crystal & space group & method & remark & result & measured \\
\hline
orthorhombic Sr2YCu3O7 & Pmmm & DFT (r2SCAN) & - & largest site-resolved magnetic moment 0.38 μB; volume magnetization μ0M 0.00 T; spin polarization ratio at the Fermi energy (absolute value) 0.0 %; min(E_non-FM) − EFM -19 meV per magnetic atom & - \\
tetragonal Fe6Rh2N & P4mm & DFT (r2SCAN) & - & largest site-resolved magnetic moment 3.16 μB; volume magnetization μ0M 0.00 T; spin polarization ratio at the Fermi energy (absolute value) 0.0 %; min(E_non-FM) − EFM -20 meV per magnetic atom & - \\
tetragonal CoSe & P4/nmm & DFT (r2SCAN) & - & largest site-resolved magnetic moment 1.80 μB; volume magnetization μ0M 0.00 T; spin polarization ratio at the Fermi energy (absolute value) 0.0 %; min(E_non-FM) − EFM -87 meV per magnetic atom & - \\
rhombohedral Eu2BN2Cl & R-3m & DFT (r2SCAN) & the magnetic order is undecided & largest site-resolved magnetic moment 6.69 μB; volume magnetization μ0M 1.38 T; spin polarization ratio at the Fermi energy (absolute value) 100 %; min(E_non-FM) − EFM 0.0 meV per magnetic atom & - \\
orthorhombic SrMnSb2 & Imm2 & r2SCAN+rVV10 & - & largest site-resolved magnetic moment 4.14 μB; volume magnetization μ0M 0.00 T; min(E_non-FM) − EFM -323.4 meV per magnetic atom & SrMnSb2 (orthorhombic Pnma): ordered moment 4 μB (single crystal, for Mn, 80 K, single-crystal neutron diffraction) \\
monoclinic CoFeSiO4 & Cc & r2SCAN+U & - & largest site-resolved magnetic moment 3.35 μB; volume magnetization μ0M 0.00 T; min(E_non-FM) − EFM -24.9 meV per magnetic atom & - \\
orthorhombic CrOCl (chromium(III) oxychloride) & Pmmn & r2SCAN+rVV10 & the magnetic order is undecided & largest site-resolved magnetic moment 2.44 μB; volume magnetization μ0M 0.74 T; min(E_non-FM) − EFM 0.1 meV per magnetic atom & - \\
tetragonal BaCrBr4 & I4/mcm & r2SCAN+rVV10 & - & largest site-resolved magnetic moment 3.53 μB; volume magnetization μ0M 0.00 T; min(E_non-FM) − EFM -7 meV per magnetic atom & - \\
trigonal Ni2MnS3 & P-3m1 & r2SCAN+rVV10 & - & largest site-resolved magnetic moment 3.67 μB; volume magnetization μ0M 0.00 T; spin polarization ratio at the Fermi energy (absolute value) 0.0 %; min(E_non-FM) − EFM -61 meV per magnetic atom & - \\
Na6CuF8 & P-6m2 & DFT (r2SCAN) & - & largest site-resolved magnetic moment 0.74 μB; volume magnetization μ0M 0.00 T; min(E_non-FM) − EFM -1.9 meV per magnetic atom & - \\
orthorhombic NbCoAs & Pnma & DFT (r2SCAN) & - & largest site-resolved magnetic moment 0.84 μB; volume magnetization μ0M 0.23 T; spin polarization ratio at the Fermi energy (absolute value) 6 %; min(E_non-FM) − EFM 23 meV per magnetic atom & - \\
tetragonal LiCo2F5 & I41/amd & r2SCAN+U & - & largest site-resolved magnetic moment 2.63 μB; volume magnetization μ0M 0.00 T; min(E_non-FM) − EFM -4 meV per magnetic atom & - \\
Sc6ZnGa & P-6m2 & DFT (r2SCAN) & - & largest site-resolved magnetic moment 0.33 μB; volume magnetization μ0M 0.18 T; spin polarization ratio at the Fermi energy (absolute value) 71 %; min(E_non-FM) − EFM 37 meV per magnetic atom & - \\
AgMnF4 & P-1 & r2SCAN+U+rVV10 & the magnetic order is undecided & largest site-resolved magnetic moment 3.28 μB; volume magnetization μ0M 0.63 T; min(E_non-FM) − EFM 0.0 meV per magnetic atom & - \\
FeMoO(PO4) & Pnma & r2SCAN+U & - & largest site-resolved magnetic moment 3.39 μB; volume magnetization μ0M 0.12 T; min(E_non-FM) − EFM -50 meV per magnetic atom & - \\
hexagonal YbScAs & P-62m & DFT (r2SCAN) & - & largest site-resolved magnetic moment 0.62 μB; volume magnetization μ0M 0.31 T; spin polarization ratio at the Fermi energy (absolute value) 26 %; min(E_non-FM) − EFM 79 meV per magnetic atom & - \\